Computed values

simple cubic Ge (Pm-3m), (001) surface, 8.1 Å film | RPBE | work function: 4.12 eV; vs expt.: Ge (diamond, Fd-3m): work function = 4.7 eV ((001) face, UPS)
Ti (P6/mmm), (10-10) surface, 9.0 Å film | DFT-PBE | work function: 3.28 eV; vs expt.: Ti (P63/mmc): work function = 4.3 eV (approximate value)
ThCr2Si2-type BaRh2As2 (I4/mmm), (101) surface, 3.8-Å-thick slab | r2SCAN+rVV10 | work function: 4.37 eV
rutile MoO2 (P42/mnm), (001) surface, 6.7 Å film | r2SCAN+rVV10 | work function: 4.17 eV; vs expt.: MoO2 (monoclinic distorted rutile, P21/c): work function = 5.15 eV (VLEED)
PdInSn (P3m1), (11-20) surface, 8.6-Å-thick slab | DFT-r2SCAN | work function: 4.19 eV
CrSi (P2_13), (001) surface, 6.8-Å-thick slab | DFT-r2SCAN (remark: doubtful) | work function: 4.41 eV; vs expt.: CrSi (P213): work function = 3.47 eV (298 K)
MoReS3Se (Pmn2_1), 2D sheet, 2-layer-thick film | DFT (LDA) (remark: doubtful) | work function: 4.41 eV
ordered In0.5Ga0.5Sb (Cm), (010) surface, 8.6-Å-thick slab | DFT-PBEsol | work function: 4.36 eV
NiSi, (001) film, about 11 Å thick, with Pt for the outermost Ni | DFT-PBEsol | work function: 4.92 eV
TiSi2, (001) film, about 9 Å thick, with Ta for the outermost Ti | DFT-PBE | work function: 4.17 eV
CoNiSi2 (Pmn2_1), (100) surface, 7.9-Å-thick slab | DFT-PBE | work function: 4.62 eV
MnAlGe, (100)-oriented film, approximately 10 Å thick, with Cr on the outermost Mn sites | DFT-r2SCAN | work function: 4.62 eV
marcasite-type OsSb2, (100) surface, 6.0-Å-thick slab | DFT-HSE06 (remark: doubtful) | work function: 4.81 eV
Fe2AsI (P4mm), 2D sheet, layer number N = 1 | rev-vdW-DF2 (remark: doubtful) | work function: 5.41 eV
AgAl (I4_1/amd), (001) surface, 10.5-Å-thick slab | WC | work function: 4.52 eV
AlB2-type MoB2, (11-20) surface, 7.6-Å-thick slab | DFT-r2SCAN | work function: 5.26 eV
Sn2PbSi (P2_1/m), (010) surface, 6.7-Å-thick slab | DFT (LDA) | work function: 4.72 eV
Pd (Fm-3m), (111) surface, 4.5 Å film | r2SCAN+SOC | work function: 5.20 eV; vs expt.: work function = 5.55 eV ((111) face)
CoNiGeSi3 (R3m), (11-20) surface, 3.8-Å-thick slab | DFT-PBEsol | work function: 4.68 eV
Pd2Ni5 (C2/m), (100) surface, 12.0-Å-thick slab | DFT (LDA) | work function: 4.75 eV
orthorhombic WP, (100) surface, 11.4-Å-thick slab | DFT-PBE | work function: 4.92 eV
milotaite (PdSbSe), (001) surface, 9.5-Å-thick slab | DFT-PBEsol | work function: 4.75 eV
VMoN2 (P-3m1), (10-10) surface, 9.7-Å-thick slab | DFT-r2SCAN | work function: 4.32 eV
MoSnSi (P3_212), (0001) surface, 9.3-Å-thick slab | vdW-DF-cx | work function: 4.21 eV